| formula | space group | system | observed | functional | remark | cell volume per atom [Å^3/atom] |
|---|---|---|---|---|---|---|
| rhombohedral bismuth | - | +3% uniaxial strain along [1-100] | unstrained Bi (R-3m): volume 35.38 Å³/atom (diffraction) | MACE-MPA-0 (machine-learned potential) | doubtful: it relaxed to a cell whose proportions differ from the given one's by over 8% | 37.0 |
| Al2PAs | P3m1 | -2% uniaxial strain along [0001] | - | DFT-PBE | - | 21.9 |